How well do first-principles methods describe KSn4P3O12 (R3c)?

### Lattice constant c
| source | value | notes |
|---|---|---|
| PBE | 25.21 Å | calculated |
| r2SCAN | 24.53 Å | calculated |
| measured | 24.475 Å | 293 K, diffraction |

### Lattice constant a
| source | value | notes |
|---|---|---|
| PBE | 10.1 Å | calculated |
| r2SCAN | 9.796 Å | calculated |
| measured | 9.712 Å | X-ray diffraction |
| measured | 9.734 Å | 293 K, diffraction |

### Volume
| source | value | notes |
|---|---|---|
| PBE | 18.54 Å³/atom | calculated |
| MACE-MPA-0 (machine-learned potential) | 18.4 Å³/atom | calculated |
| LAK | 17.3 Å³/atom | calculated |
| PBEsol | 15.41 Å³/atom | calculated |
| r2SCAN | 16.99 Å³/atom | calculated |
| measured | 16.74 Å³/atom | 293 K, diffraction |

### Density
| source | value | notes |
|---|---|---|
| r2SCAN | 3.87 g/cm³ | calculated |
| PBE | 3.578 g/cm³ | calculated |
| measured | 3.999 g/cm³ | X-ray density, X-ray diffraction |